First-principles data

YAlO3 (space group Imma, No. 74), external pressure of 9 GPa by SCAN -> calculated smallest direct gap 5.054 eV
ordered Sn0.5Ge0.5C (space group Cm, No. 8) by TASK -> calculated smallest direct gap 2.552 eV
ordered GaTe0.5Se0.5 (space group P-6m2, No. 187), -3% biaxial strain in (0001), no Poisson relaxation by HSE06@PBE -> calculated smallest direct gap 1.326 eV [observed: GaTe0.5Se0.5 (alloy, monoclinic, C2/m): band gap = 1.8 eV (nanostructure, photoluminescence)]
SnO (space group Pmn21, No. 31) by LAK -> calculated smallest direct gap 2.469 eV [observed: SnO (P4/nmm): smallest direct gap = 2.27 eV]
Ba2HgZnO4 (space group P4/mmm, No. 123), (001) biaxial strain, ε = -1% by HSEsol -> calculated smallest direct gap 2.054 eV
HfMoO5 (space group I4mm) by HSE06@PBE -> calculated smallest direct gap 2.731 eV
MoO3, 2D slab, in-plane strain: -0.75%, biaxial by HSE06 -> calculated smallest direct gap 3.733 eV
Mg5CdO6 (space group Cm, No. 8) by PBE+D3(BJ) -> calculated smallest direct gap 2.378 eV
CuAu-ordered Ga0.5Al0.5N, (110) biaxial strain, ε = +3% by HSE06 -> calculated smallest direct gap 3.799 eV
Lu2PCl2Br (space group P2/m, No. 10) by HSE06 -> calculated smallest direct gap 2.748 eV
Al4PBi2Sb (space group Pmm2) by HSE06 -> calculated smallest direct gap 0.903 eV
CdSnO2 (space group I4mm, No. 107), using the ZnSnO2 cell parameters by LDA -> calculated smallest direct gap 1.024 eV
Ge2Si (space group P3m1, No. 156) by HSE06 -> calculated smallest direct gap 1.095 eV
zinc-blende AlAs (space group F-43m, No. 216), external pressure of 4 GPa by PBEsol0 -> calculated smallest direct gap 3.628 eV [observed: AlAs (F-43m) at ambient pressure: smallest direct gap = 3.1 eV]
carobbiite (KF) by GW (G₀W₀@PBE) -> calculated smallest direct gap 9.829 eV [observed: band gap = 11.0 eV (rock-salt, approximate)]
InGa4AlAs6 (space group P3m1, No. 156), uniaxial strain ε = -1.5% along [0001] by HSE06@PBE -> calculated smallest direct gap 0.982 eV
PbSnO2 (space group P4mm, No. 99) by r2SCAN+rVV10 -> calculated smallest direct gap 2.093 eV
β-InSe (space group P63/mmc) by PBE+D3(BJ) -> calculated smallest direct gap 0.398 eV [observed: band gap = 1.28 eV]
MgHg5S6 (space group Cm) by B3LYP+D3(BJ) -> calculated smallest direct gap 1.103 eV
Ca2Si2AsP2Cl3 (space group Cm), on the lattice of Ca2Si2AsP2Br3 by r2SCANh (remark: doubtful: the step to a band edge, which was taken from another method's bands, may not hold here) -> calculated smallest direct gap 0.769 eV
ordered Sc0.5Al0.5N (space group P4/mmm, No. 123) by HSEsol -> calculated smallest direct gap 1.783 eV
ordered Ga0.75Al0.25N (space group Pm, No. 6), uniaxial strain ε = +1.2% along [010] by HSE06@PBE -> calculated smallest direct gap 3.678 eV [observed: Ga0.75Al0.25N (alloy, P63mc): band gap = 3.95 eV (film, 106 nm, 300 K, spectroscopic ellipsometry)]
SnGe3Si2N8 (space group Pm, No. 6) by HSE06 -> calculated smallest direct gap 3.476 eV
HgZn2S2Se (space group Imm2) by HSE06@PBE -> calculated smallest direct gap 1.562 eV